Calculated properties

Measurements on unstrained AlTa4C3 (P63/mmc) find a volume of 12.64 Å³/atom (293 K, diffraction). At the CHGNet 0.3.0 (machine-learned potential) level, AlTa$_{4}$C$_{3}$ MAX phase (-1.2% (0001) biaxial strain) shows a volume of 12.8 Å³ per atom.
According to PET-OMAD-S (machine-learned potential), rhombohedral Y$_{2}$NP (space group R$\bar{3}$m, no. 166) (uniaxial strain ∥ [1$\bar{1}$00]: +0.8%) has a volume of 17.9 Å³ per atom.
According to PBE, trigonal Zn$_{2}$Cd$_{3}$MgS$_{6}$ (space group P3m1, no. 156) (uniaxial strain ∥ [1$\bar{1}$00]: -1.5%) has a volume of 23.3 Å³ per atom.
According to PET-OMat-S (machine-learned potential), rhombohedral ordered Sn$_{0.25}$Si$_{0.75}$O$_{2}$ (space group R3m, no. 160) (at a pressure of 1.5 GPa) has a volume of 19.5 Å³ per atom.
At the MACE-MPA-0 (machine-learned potential) level, tetragonal NbCs$_{3}$O$_{8}$ (space group I$\bar{4}$2m, no. 121) shows a volume of 20.0 Å³ per atom.
According to PBEsol, monoclinic ordered Sc$_{0.5}$Al$_{0.5}$N (space group C2/m, no. 12) (uniaxial strain ∥ [001]: -2%) has a volume of 9.7 Å³ per atom.
At the PBEsol level, monoclinic HgCdMg$_{3}$SSe$_{4}$ (space group Pm, no. 6) (+2.4% (001) biaxial strain) shows a volume of 27.1 Å³ per atom.
According to PBE, orthorhombic ordered Sn$_{0.75}$Ge$_{0.25}$O$_{2}$ (space group Immm, no. 71) has a volume of 11.9 Å³ per atom.
According to PBE, zinc-blende SiGe (space group F-43m) has a volume of 22.1 Å³ per atom.
In experiments on unstrained MgO (Fm-3m), the volume is 9.35 Å³/atom (300 K, diffraction). According to vdW-DF, wurtzite MgO (space group P6$_{3}$mc, no. 186) (+3% (11$\bar{2}$0) biaxial strain) has a volume of 13.1 Å³ per atom.
According to PBEsol, Na3LiAl4O8 (space group C2) has a volume of 12.1 Å³ per atom.
At the vdW-DF2 level, cubic Ru$_{3}$Ta (space group Pm$\bar{3}$m, no. 221) shows a volume of 15.9 Å³ per atom.